SnGe2SeTe2(11-20) slab in P3m1, trigonal, 4.2 Å film by GGA-PBEsol -> valence band maximum below the vacuum level 4.82 eV
HfSeTe in P3m1, trigonal by MS2 -> mean density of states in a window of roughly ±0.2 eV centred on E_F 0.200 states/eV per atom, average electron speed at the Fermi level 4.138 10⁵ m/s
LuAl3(0001) slab in P63/mmc, hexagonal, 6.9 Å film by r2SCAN meta-GGA -> calculated bandgap energy 0.00 eV; vs measured: bulk LuAl3 (Pm-3m): band gap 0 eV (a metal, no gap)
Pt4BiSb7 in R3, rhombohedral by r2SCAN meta-GGA -> ΔE_f -0.49 eV per atom
Cd3S2Se in P3m1, (11-20) surface, 6.4 Å film by HSE06@PBE -> calculated minimum direct energy gap 2.458 eV
Cu2TlSe2(101) slab in I4/mmm, tetragonal, 7.3 Å film by GGA-PBE -> mean density of states in a window of roughly ±0.2 eV centred on E_F 0.390 states/eV per atom
Ga2AlBAs4(11-20) slab in P3m1, trigonal, 9.6 Å film by HSE06 hybrid DFT -> valence band maximum below the vacuum level 5.39 eV
InGaSe2 in P-3m1, trigonal by DFT-LDA -> calculated bandgap energy 0.21 eV
In3AlGa2Se6, two-dimensional crystal by PBE+rVV10L (remark: doubtful: it includes the strain energy of another functional's geometry) -> E_mix (reference: InGaSe2 and InAlSe2 sheets of the same type) -3.267 meV atom⁻¹
As2Se2S, two-dimensional crystal by DFT-LDA -> average electron effective mass 0.77 m0
YInSi2O7 in C2, monoclinic by GGA-PBEsol -> Hill shear modulus 58.84 GPa, Young's modulus E in the Hill approximation 155.7 GPa, highest Γ-point phonon frequency of the simulation cell 1064 1/cm, ΔE_mix vs. C2/m Y2Si2O7 and C2/m In2Si2O7 5.560 meV atom⁻¹, VRH Poisson's ratio 0.323, speed of sound (longitudinal, polycrystalline) 7.072 km s⁻¹
PtNiSi2 in Pmc21, (010) surface, 11.7 Å film by GGA-PBE -> surface energy per unit area 1.96 J/m2
Ca2Mg2CdCuS6 in P31m, trigonal by GGA-PBE (remark: doubtful: the cell and its end members may not have kept one structure) -> ΔE_mix vs. P-62m CaMgCuS3 and P-62m CaMgCdS3 0.539 meV atom⁻¹
Mg3ZnGe4O12 in C2, monoclinic by GGA-PBEsol -> hole effective mass (harmonic mean over directions) 1.937 m0, ΔE_mix vs. C2/c MgGeO3 and C2/c ZnGeO3 0.489 meV atom⁻¹
Cd2Ta2O7 in Fd-3m, cubic, Bi replacing Cd (Bi(Cd)), 1 in 8 by GGA-PBEsol (remark: doubtful) -> substitutional energy 0.39 eV
ZrSiC2(11-20) slab in P3m1, trigonal, 8.2 Å film by HSE06 hybrid DFT (remark: doubtful: the cells may differ in a second way, such as a distortion that only some of them made, so their differences needn't come from the stated change) -> calculated minimum direct energy gap 1.116 eV
WSSe, Br replacing S (Br(S)) in a sheet, 1 in 12 by GGA-PBEsol (remark: doubtful) -> vacuum work function 3.98 eV
In3GaN4(11-20) slab in R3m, rhombohedral, 5.2 Å film by HSE06 hybrid DFT -> valence band maximum below the vacuum level 5.70 eV
W3Mo2N5 in Cm, monoclinic by AM05 -> mean density of states in a window of roughly ±0.4 eV centred on E_F 0.528 states/eV per atom
BiSbSeTe2, neutral Te vacancy (V(Te)) (next to 2 Bi and 1 Sb) in a sheet, 20-atom cell by HSE06 hybrid DFT (remark: doubtful) -> CBM depth below vacuum 4.29 eV
CdP2 in I4122, tetragonal by GGA-PBEsol -> unit cell dimension a 7.666 Å, length of lattice vector c 4.433 Å, ρ 4.446 g cm⁻³, average nearest-neighbor distance 2.337 Å, mean interatomic distance between cadmium and its 4 nearest neighbouring atoms 2.600 Å; vs measured: a = 7.683, c = 4.46 Å (X-ray diffraction); CdP2 (α, Pna21): density 4.19 g/cm³ (single crystal, directly measured density)
Zn2SSe(010) slab in Cm, monoclinic, 9.7 Å film by MACE-MPA-0 (machine-learned potential) -> surface energy per unit area 0.31 J/m2
wurtzite MgTe in P63mc, hexagonal, Ga replacing Mg (Ga(Mg)), 5.56% Ga by GGA-PBEsol -> calculated max. energy gap near E_F 1.477 eV, calculated energy of the lowest unoccupied state relative to the highest occupied state 0.000 eV; vs measured: undoped MgTe (β, wurtzite, P63mc): band gap 3.49 eV (direct)
famatinite-type Cu3SbSe4(100) slab, 14.1 Å film by WC (remark: doubtful: the cell's symmetry or starting geometry may have kept it from a lower structure) -> mean density of states in a window of roughly ±0.2 eV centred on E_F 0.538 states/eV per atom
C54-TiSi2(001) slab, 4.3 Å film by GGA-PBEsol -> average nearest-neighbor distance 2.477 Å, film thickness measured between the outermost atomic centers 2.213 Å, smallest interatomic separation 2.449 Å
Au2In3Sn in R3m, neutral Au vacancy (next to 7 In and 1 Sn), 24-atom cell, from the pure elements by GGA-PBEsol -> formation energy 1.24 eV
hexagonal diamond Sn in P63/mmc, (10-10) surface, 8.0 Å film, hydrogen-capped by PET-OMat-S (machine-learned potential) -> excess energy per unit surface area vs. the bulk and free H2 molecules 0.362 J/m2
ScN, (001) film, about 11 Å thick by HSE06 hybrid DFT -> calculated bandgap energy 1.02 eV
CdZnSe2 in R3m, (11-20) surface, 8.4 Å film by DFT-LDA -> CBM depth below vacuum 4.40 eV
B2O3 in R-3c, rhombohedral, two-dimensional crystal, 2 layers by HSE06@PBE -> calculated minimum direct energy gap 7.471 eV
Zr4PtPd3Si4 in Pm, monoclinic by PET-OMat-S (machine-learned potential) -> ΔE_f -1.05 eV per atom
NaPb(110) slab in P4/mmm, tetragonal, 4.8 Å film by GGA-PBEsol -> surface energy per unit area 0.33 J/m2